Calculated properties

## tetragonal HfZr2NbO8 (P-4m2), (001) plane strained biaxially by -0.75%
DFT-LDA results
theoretical band gap: 0.0 eV

## orthorhombic FeCoPtNi (Pmmm)
GGA-PBEsol results
lattice parameter along the a axis: 3.583 Å
cell parameter along the b axis: 3.608 Å
c: 3.685 Å
D_calc: 12.85 g/cm³
mean distance to the closest neighbouring atom: 2.543 Å
d_min(Pt–first shell): 2.543 Å

## cotunnite-type SnCl2 (Pnma), +4.5% biaxial strain in the (100) plane
rev-vdW-DF2 results
remark: doubtful
electron band mass: 1.18 m₀

## hexagonal ordered Cs0.5Li0.5Se (P6_3/mmc)
GGA-PBEsol results
E_f: -0.7 eV/atom

## hexagonal-diamond Ge (P63/mmc)
GGA-PBEsol results
remark: without LO-TO splitting
highest optical phonon frequency at Γ: 286 cm-1
observed: highest zone-centre phonon = 299 cm⁻¹ (4-layer polytype, powder, Raman)

## rhombohedral ZnSnN2 (R3m)
PBEsol+D3(BJ) results
remark: doubtful: it includes the strain energy of another functional's geometry
E_f: -0.2 eV/atom

## tetragonal MgSn2ZnO4 (P4/nmm)
PBE+D3(BJ) results
lattice parameter along the a axis: 3.880 Å
c: 15.60 Å
D_calc: 5.532 g/cm³
mean distance to the closest neighbouring atom: 2.068 Å
d_min(O–first shell): 1.999 Å
longest O bond length in the first coordination shell: 2.253 Å

## Eu2MgMoO6 (Fm-3m)
PBE+U results
E_f: -2.9 eV/atom

## cubic perovskite BaSnO3, uniaxial strain ε = +1% along [111]
CHGNet 0.3.0 (machine-learned potential) results
average volume per atom: 15 A^3/atom
observed: unstrained BaSnO3 (Pm-3m): volume = 13.87 Å³/atom (diffraction)

## trigonal Ba2HfVS6 (P-3m1)
PET-OMat-S (machine-learned potential) results
remark: without LO-TO splitting
highest optical phonon frequency at Γ: 357 cm-1

## trigonal HfNb5CN5 (P3m1), at a pressure of 12 GPa
GGA-PBEsol results
average DOS within approximately ±0.4 eV of the Fermi level: 0.389 states/eV per atom

## rhombohedral Cu2PBr (R3m)
MS2 results
average DOS within approximately ±0.2 eV of the Fermi level: 0.464 states/eV per atom
Fermi-surface average of vF: 4.478 10⁵ m/s